Simulation summary

- CoPt6Fe5 [Cmmm, No. 65], at 10 GPa: DFT (PBEsol) density of states within about 0.4 eV of the Fermi level 0.844 states/eV per atom, spin polarisation near the Fermi level -30.70 %, largest spin moment on one atom 2.856 μB
- W6Cu7 [R-3m, No. 166], +3% uniaxial strain along [1-100]: DFT (PBEsol) density of states within about 0.4 eV of the Fermi level 0.693 states/eV per atom, energy relative to the unstrained cell 6.965 meV/atom, uniaxial stress, positive in tension 6.357 GPa
- CaGaSn [P63/mmc, No. 194], at 2 GPa: r2SCAN meta-GGA (remark: doubtful) density of states within about 0.4 eV of the Fermi level 0.142 states/eV per atom
- Sr8Ir4Fe3Co [R3m, No. 160], on the lattice of Sr8Ir4CoPt3: r2SCAN meta-GGA density of states within about 0.4 eV of the Fermi level 0.714 states/eV per atom, spin polarisation near the Fermi level -31.33 %, largest spin moment on one atom 2.943 μB
- ZrMo3S8 [Imm2, No. 44], +1% biaxial strain in the (010) plane: rev-vdW-DF2 (remark: doubtful: the average over energy may be far from the value at the Fermi level itself, and can even change the other way) density of states within about 0.4 eV of the Fermi level 0.316 states/eV per atom
- FePd4Zn [P4/mmm, No. 123], +3.6% shear strain between [110] and [001]: mTASK (remark: not the ground state) density of states within about 0.4 eV of the Fermi level 0.436 states/eV per atom, largest spin moment on one atom 3.618 μB
- ZrMnPt2 [Pmmm, No. 47], -1% biaxial strain in the (001) plane: DFT (PBEsol) (remark: not the ground state) density of states within about 0.4 eV of the Fermi level 0.848 states/eV per atom, largest spin moment on one atom 2.567 μB, energy relative to the unstrained cell 2.301 meV/atom, mean in-plane stress, positive in tension -2.419 GPa
- Fe3PtPdNi7 [Pmmm]: DFT (PBEsol) density of states within about 0.4 eV of the Fermi level 0.959 states/eV per atom, spin polarisation near the Fermi level -60.75 %, largest spin moment on one atom 2.932 μB
- Pt5Cu2Al7 [Cmmm, No. 65]: DFT (PBEsol) density of states within about 0.4 eV of the Fermi level 0.244 states/eV per atom
- ordered Hf0.25Ti0.75Se2 [C2/m, No. 12], +1.5% biaxial strain in the (001) plane: r2SCAN meta-GGA (remark: doubtful: the average over energy may be far from the value at the Fermi level itself, and can even change the other way) density of states within about 0.4 eV of the Fermi level 0.211 states/eV per atom
- TaSn4S6Se4 [P3m1, No. 156]: BEEF-vdW density of states within about 0.4 eV of the Fermi level 0.218 states/eV per atom
- iron hemiboride (Fe2B) [I4/mcm, No. 140], spins parallel: DFT (PBEsol) density of states within about 0.4 eV of the Fermi level 0.864 states/eV per atom, spin polarisation near the Fermi level -5.02 %, largest spin moment on one atom 1.686 μB; vs lab value: Fe2B (tetragonal CuAl2-type, I4/mcm): ordered moment 1.9 μB (for Fe)
- ordered MoReS2.5Te0.5Se [Pm, No. 6], +1.5% uniaxial strain along [100], other dimensions held: rVV10 density of states within about 0.4 eV of the Fermi level 0.470 states/eV per atom, energy relative to the unstrained cell 1.804 meV/atom, uniaxial stress, positive in tension 1.776 GPa
- niobium(IV) telluride (NbTe2) [P63/mmc, No. 194], -1% biaxial strain in the (0001) plane: r2SCAN meta-GGA density of states within about 0.4 eV of the Fermi level 0.629 states/eV per atom
- Ba2SrCu3As3 [R32, No. 155], R32 order with 67% unlike pairs: DFT (PBEsol) density of states within about 0.4 eV of the Fermi level 0.309 states/eV per atom
- W3GaC2 [P63/mmc, No. 194]: OFR2 density of states within about 0.4 eV of the Fermi level 0.612 states/eV per atom
- Sb9Se4S2 [P-1]: AM05 density of states within about 0.4 eV of the Fermi level 0.334 states/eV per atom
- Rh2Pt4In7Sn [Pm], +0.8% uniaxial strain along [100]: HSE06 hybrid DFT density of states within about 0.4 eV of the Fermi level 0.399 states/eV per atom
- Sc6Ni2Ru3 [Immm]: DFT-LDA density of states within about 0.4 eV of the Fermi level 0.553 states/eV per atom
- ordered In0.625Ga0.375As [C2/m, No. 12]: r2SCAN meta-GGA (remark: doubtful) density of states within about 0.4 eV of the Fermi level 0.459 states/eV per atom
- Ir3RuO8 [Immm, No. 71]: LAK density of states within about 0.4 eV of the Fermi level 0.457 states/eV per atom
- BaMg6Ag2Au2 [Amm2, No. 38]: DFT (PBEsol) density of states within about 0.4 eV of the Fermi level 0.510 states/eV per atom
- Al2B5N4P3 [R3m, No. 160], on the lattice of Al2B5N4As3: r2SCAN+rVV10 density of states within about 0.4 eV of the Fermi level 0.118 states/eV per atom
- Ni2Pd2Au3In2 [P1, No. 1], Cm order: HSE06 hybrid DFT density of states within about 0.4 eV of the Fermi level 0.333 states/eV per atom
- CdCu7S5Se3 [P3m1, No. 156]: HSE06 hybrid DFT density of states within about 0.4 eV of the Fermi level 0.564 states/eV per atom
- Co3Pt4Cu5 [P3m1, No. 156], +1.5% uniaxial strain along [11-20], other dimensions held: HSE06 hybrid DFT density of states within about 0.4 eV of the Fermi level 0.342 states/eV per atom, spin polarisation near the Fermi level -6.85 %, largest spin moment on one atom 2.355 μB
- MnPt3Ni12 [P4/mmm, No. 123], on the lattice of MnCo3Ni12: HISS density of states within about 0.4 eV of the Fermi level 0.321 states/eV per atom, spin polarisation near the Fermi level -36.59 %, largest spin moment on one atom 3.905 μB
- Co3Ru4Cu5 [P3m1, No. 156]: r2SCAN meta-GGA density of states within about 0.4 eV of the Fermi level 0.720 states/eV per atom, spin polarisation near the Fermi level -21.25 %, shear modulus (Hill average) 96.56 GPa, Young's modulus (Hill average) 250.8 GPa, elastic constant C11 385.4 GPa, elastic constant C12 156.0 GPa
- Ir2Ni [Cmmm, No. 65]: HSE06 hybrid DFT density of states within about 0.4 eV of the Fermi level 0.600 states/eV per atom, spin polarisation near the Fermi level -13.82 %, largest spin moment on one atom 1.074 μB
- W3VS7Te [P3m1], no spin: DFT (PBEsol) density of states within about 0.4 eV of the Fermi level 0.262 states/eV per atom
- ordered W0.5Mo0.5VSe4 [Cm, No. 8], -2.4% biaxial strain in the (100) plane: vdW-DF-cx density of states within about 0.4 eV of the Fermi level 0.433 states/eV per atom
- Nb2VPt [P42/mmc], spins alternating (100) planes: HSE06 hybrid DFT density of states within about 0.4 eV of the Fermi level 0.539 states/eV per atom, largest spin moment on one atom 1.041 μB